Task: estimate the DFT (r2SCAN) result for BiRuTe [No. 14].
Answer: cell volume per atom 23.6 Å³/atom

Q: What does DFT (r2SCAN) give for LiBe2Zn2P3 [R-3m]?
A: The cell volume per atom is 15.6 Å³/atom.

Q: What does r2SCAN, harmonic give for KSrAs [No. 194] (element: Sr)?
A: The minimum optical phonon frequency at q = 0 (r2SCAN, imaginary given as negative) is 74 1/cm, the r2SCAN wavenumber of the highest optical mode at Γ excluding the non-analytical term is 154 1/cm, the r2SCAN frequency of the softest cell-doubling mode (imaginary shown as negative) is 20 1/cm, the frequency of the leading phonon instability in r²SCAN (negative, 0 if no mode is unstable) is 0 1/cm, the max. phonon freq. (r2SCAN) is 185 1/cm and the mode-averaged phonon frequency ω_avg from the r2SCAN meta-GGA is 108 1/cm.

Task: estimate the DFT (PBEsol) result for Mg₆Ta₂CdC [No. 164].
Answer: net spin moment 0.00 μB per atom

Q: What does DFT (r2SCAN) give for yttrium metaborate [No. 5]?
A: The net spin moment is 0.00 μB per atom.

Q: What does DFT (PBEsol) give for Li2PtGa [F-43m]?
A: The intrinsic resistivity at 300 K is 8.5 μΩ-cm.

Q: What does r2SCAN, harmonic give for V2O5 [C2]?
A: The minimum optical phonon frequency at q = 0 (r2SCAN, imaginary given as negative) is 68 1/cm, the r2SCAN wavenumber of the highest optical mode at Γ excluding the non-analytical term is 1080 1/cm, the r2SCAN frequency of the softest cell-doubling mode (imaginary shown as negative) is -37 1/cm, the frequency of the leading phonon instability in r²SCAN (negative, 0 if no mode is unstable) is -37 1/cm and the max. phonon freq. (r2SCAN) is 1092 1/cm.
As measured, V2O5 (layered V2O5 (PDF 41-1426), Pmmn) has a highest zone-centre phonon of 996 cm⁻¹ (powder, operando Raman spectroscopy).

Q: What does r2SCAN, for the best-conducting or the mean polarisation give for Li₇Ge₂ [No. 65] (remark: above a zero of ε1 at 0.84 eV that is too damped to count)?
A: The lowest plasmon excitation energy (polarization-averaged or polarized along the best-conducting direction) is 12.67 eV.

Task: estimate the DFT (r2SCAN) result for Mg₅CuHg₃ [No. 193].
Answer: E_f -0.16 eV/atom

Q: What does vdW-DF3-opt2 give for AgBr₄ [No. 166]?
A: The cell volume per atom is 29.9 Å³/atom.

Q: What does phonons alone in r2SCAN, at 300 K give for Li₂RhSi [No. 216]?
A: The r2SCAN electron mean free path at 300 K is 7.7 nm.

Task: estimate the DFT (r2SCAN) result for NaOH·H₂O [No. 9].
Answer: cell volume per atom 9.0 Å³/atom